First-principles data

triclinic Mg2B2O5 by r2SCAN+rVV10 -> heat of formation -2.9 eV per atom
gupeiite (Fe3Si) by DFT-PBE -> ρ_calc 7.39 g/cm^3, decomposition energy ΔE_d (compound minus competing phases) -22 meV/atom, cohesive energy (E_coh) 5.14 eV per atom, density of states at the Fermi level 0.69 per eV per atom [experiment: density 7.191 g/cm³ (single crystal, 293 K)]
Cs2TlF5 (space group Cmcm, No. 63) by DFT-r2SCAN -> net magnetization 0.0 μ_B/atom
CaSb2F12 (space group R-3, No. 148) by r2SCAN+rVV10 -> net magnetization 0.0 μ_B/atom
Cs2CrSnCl6 (space group I4/mmm, No. 139), double counting: following, kelvin: 600 by PBEsol+DMFT at 600 K, paramagnetic -> largest long-lived local moment of the paramagnet along a single axis from dynamical mean-field theory 3.9 Bohr magnetons
Sc2H (space group P-3m1, No. 164) by DFT-PBE -> cell volume per atom 16 Å3/atom
VMnCo2As2 (space group I-42d, No. 122) by DFT-r2SCAN -> cell volume per atom 14 Å3/atom
FeCoGa (space group P63/mmc, No. 194) by DFT-PBE -> ρ_calc 8.41 g/cm^3, decomposition energy ΔE_d (compound minus competing phases) 89 meV/atom, cohesive energy (E_coh) 4.31 eV per atom, density of states at the Fermi level 0.67 per eV per atom
spinel MnCr2O4 by r2SCAN+U -> cell volume per atom 11 Å3/atom [experiment: volume 10.72 Å³/atom (diffraction)]
NaAlSi3O8 (space group P2, No. 3) by DFT-r2SCAN -> net magnetization 0.0 μ_B/atom
Ag2Cu2O5 (space group P42/m) by DFT-r2SCAN -> cell volume per atom 13 Å3/atom
Li4MoO5 (space group I4/m) by DFT-r2SCAN -> net magnetization 0.0 μ_B/atom
VHO (space group P4/mmm) by r2SCAN linear response, mean field -> molecular-field Néel point from a linear-response calculation 1291 K
LiEu4B3N6 (space group Im-3m, No. 229) by DFT-PBE -> cell volume per atom 14 Å3/atom [experiment: volume 14.62 Å³/atom (diffraction)]
Na2S2O7 (space group C2, No. 5) by DFT-PBE -> cell volume per atom 14 Å3/atom [experiment: Na2S2O7 (P-1): volume 12.47 Å³/atom (diffraction)]
MoN (space group P63mc, No. 186), spin-unpolarized by DFT-r2SCAN -> calculated band gap E_g 0.0 eV [experiment: MoN (B1, Fm-3m): band gap 0 eV (a metal, no gap)]
Gd3CTeBr2 (space group I4122, No. 98) by r2SCAN+rVV10 -> highest magnetic moment on any atom 7.05 Bohr magnetons, volume magnetization μ_0M 1.42 T, absolute spin polarisation at the Fermi level 25 %, lowest energy among non-FM spin configurations, referenced to FM 10 meV per magnetic atom
MnWMoO6 (space group Pc, No. 7) by r2SCAN+U -> cell volume per atom 12 Å3/atom
type-a KCuF3 by DFT-r2SCAN -> heat of formation -2.4 eV per atom
Li2ThF6 (space group P321, No. 150) by PBE0 -> calculated lowest direct bandgap 10.21 eV, ρ_calc 5.84 g/cm^3, decomposition energy ΔE_d (compound minus competing phases) 63 meV/atom
NaIrAl2 (space group Fm-3m, No. 225) by DFT-r2SCAN -> ρ_calc 7.43 g/cm^3, cohesive energy (E_coh) 4.21 eV per atom, density of states at the Fermi level 0.426 per eV per atom
ZnNiAl4O8 (space group F-43m, No. 216) by r2SCAN+U -> cell volume per atom 9 Å3/atom
CaFe11O16 (space group Cm, No. 8) by r2SCAN+U -> highest magnetic moment on any atom 4.00 Bohr magnetons, volume magnetization μ_0M 0.00 T, lowest energy among non-FM spin configurations, referenced to FM -65 meV per magnetic atom
Fr2RbMnO4 (space group P21/m, No. 11) by r2SCAN+U -> heat of formation -1.7 eV per atom